Zn7S5Te2 (Cm), neutral S self-interstitial, periodic cell with 28 atoms | HSE06 | calculated largest eigenvalue gap in the neighborhood of the Fermi level 2.028 eV | calculated electronic gap between occupied and empty levels 2.028 eV
InGa3N4 (I-42m), neutral Ga-on-In antisite, 32-atom cell | r²SCAN+rVV10+SOC | calculated largest eigenvalue gap in the neighborhood of the Fermi level 1.391 eV | calculated electronic gap between occupied and empty levels 1.391 eV [expt.: InGa3N4 (alloy, P63mc): band gap = 2.55 eV (film, 105 nm, 295 K, optical transmission)]
HfSn2SiO8 (Immm), neutral O vacancy (next to 1 Si), 24-atom cell | HSE06 | calculated largest eigenvalue gap in the neighborhood of the Fermi level 3.408 eV | calculated electronic gap between occupied and empty levels 3.408 eV
NaAgIn2Te4 (sodium silver indium telluride) (I-4) | HSE06 | calculated largest eigenvalue gap in the neighborhood of the Fermi level 1.432 eV | calculated electronic gap between occupied and empty levels 1.432 eV
Zn6S2SeTe3 (Cm), neutral vacancy on the Te sublattice (site 3 of 3), periodic cell with 36 atoms | optB86b-vdW | calculated largest eigenvalue gap in the neighborhood of the Fermi level 0.980 eV | calculated electronic gap between occupied and empty levels 0.980 eV
LaSc3O6 (lanthanum scandium oxide) (R3), substitutional Zr impurity at the La site, on 1 of 4 sublattice sites | r2SCAN | calculated largest eigenvalue gap in the neighborhood of the Fermi level 3.831 eV | calculated electronic gap between occupied and empty levels 0.736 eV
SnGeTe2 (Cm), neutral Sn antisite on the Ge site (site 3 of 4), periodic cell with 48 atoms | PBE0-1/3+SOC (remark: doubtful: the k-mesh, or the interpolation on it, may be too coarse) | calculated largest eigenvalue gap in the neighborhood of the Fermi level 1.259 eV | calculated electronic gap between occupied and empty levels 1.259 eV
HfSn3S6Se2 (C2/m) | HSE06 | calculated largest eigenvalue gap in the neighborhood of the Fermi level 1.208 eV | calculated electronic gap between occupied and empty levels 1.208 eV
HfSnPt2Se8 (P2/m) | DD-r²SCANH | calculated largest eigenvalue gap in the neighborhood of the Fermi level 0.856 eV | calculated electronic gap between occupied and empty levels 0.856 eV
MgAl2O4 (magnesium aluminum oxide) (Cmcm), substitutional Na impurity at the Al site, on 1 of 12 sublattice sites | HISS | calculated largest eigenvalue gap in the neighborhood of the Fermi level 5.942 eV | calculated electronic gap between occupied and empty levels 1.962 eV | net magnetic moment of the simulation cell (spin only) 2 μB | max. atomic spin moment ms 0.747 μB
CaMgSc4O8 (R3m), Ag substituting for Ca, 1 in 4 | GW (G₀W₀@r²SCAN) | calculated largest eigenvalue gap in the neighborhood of the Fermi level 2.683 eV | calculated electronic gap between occupied and empty levels 2.294 eV
cubic BaF2 (Fm-3m), neutral Ba interstitial, 24-atom cell | r²SCAN+D4 | calculated largest eigenvalue gap in the neighborhood of the Fermi level 6.409 eV | calculated electronic gap between occupied and empty levels 0.628 eV [expt.: undoped BaF2 (Fm-3m): band gap = 10.5 eV]
Ba2FeNbO6 (barium iron niobium oxide) (Fm-3m) | revPBE0 (remark: not the ground state) | calculated largest eigenvalue gap in the neighborhood of the Fermi level 3.440 eV | calculated electronic gap between occupied and empty levels 3.440 eV | max. atomic spin moment ms 4.240 μB
Cu2ZnSiS4 (Pmn21), In substituting for Zn, 1 in 4 | PBEsol | calculated largest eigenvalue gap in the neighborhood of the Fermi level 0.548 eV | calculated electronic gap between occupied and empty levels 0.000 eV [expt.: undoped Cu2ZnSiS4 (wurtz-stannite, Pmn21): band gap = 2.99 eV (indirect, E perpendicular to c, extrapolated to 0 K)]
TaO2F (Imma) | LDA | calculated largest eigenvalue gap in the neighborhood of the Fermi level 2.414 eV | calculated electronic gap between occupied and empty levels 2.414 eV [expt.: TaO2F (Pm-3m): optical gap = 4.1 eV (powder, diffuse reflectance)]
Cd4Hg3S6Se (Cm), Ga substituting for Cd (site 4 of 4), 12.5% Ga | HSE06 | calculated largest eigenvalue gap in the neighborhood of the Fermi level 0.851 eV | calculated electronic gap between occupied and empty levels 0.000 eV
SiC2N4 (Pn-3m), substitutional Mo impurity at the Si site, on 1 of 8 sublattice sites | HSE06 (remark: doubtful) | calculated largest eigenvalue gap in the neighborhood of the Fermi level 2.268 eV
KNa4I5 (potassium sodium iodide) (Immm) | HISS | calculated largest eigenvalue gap in the neighborhood of the Fermi level 5.026 eV | calculated electronic gap between occupied and empty levels 5.026 eV
YGa2AlN4 (yttrium gallium aluminum nitride) (Pmm2), substitutional S impurity at the N site (next to 2 Al and 2 Ga), 25% S-doped | HSE06 | calculated largest eigenvalue gap in the neighborhood of the Fermi level 1.652 eV | calculated electronic gap between occupied and empty levels 0.000 eV
YbOBr (P4/nmm) | r²SCAN+D3(BJ) | calculated largest eigenvalue gap in the neighborhood of the Fermi level 4.684 eV
Ba2TaN3 (barium tantalum nitride) (C2/c) | HSE06 | calculated largest eigenvalue gap in the neighborhood of the Fermi level 3.000 eV | calculated electronic gap between occupied and empty levels 3.000 eV
Ga4Al3P2As5 (R3m), substitutional Fe impurity at the Ga site (site 3 of 4), on 1 of 12 sublattice sites | HSE06 (remark: doubtful: the moment doesn't fit the electron count, so bands are partly filled on this k-mesh) | calculated largest eigenvalue gap in the neighborhood of the Fermi level 0.967 eV | calculated electronic gap between occupied and empty levels 0.000 eV | net magnetic moment of the simulation cell (spin only) 3.5 μB | max. atomic spin moment ms 3.450 μB
Fr2Ni3S4 (francium nickel sulfide) (Fmmm) | HSE06 | calculated largest eigenvalue gap in the neighborhood of the Fermi level 2.400 eV | calculated electronic gap between occupied and empty levels 2.400 eV
RbNiC2N2Br (I4/mmm), neutral vacancy on the Ni sublattice (next to 4 N), periodic cell with 28 atoms | HSE06 (remark: doubtful) | calculated largest eigenvalue gap in the neighborhood of the Fermi level 1.480 eV | calculated electronic gap between occupied and empty levels 1.480 eV | net magnetic moment of the simulation cell (spin only) 2 μB | max. atomic spin moment ms 1.673 μB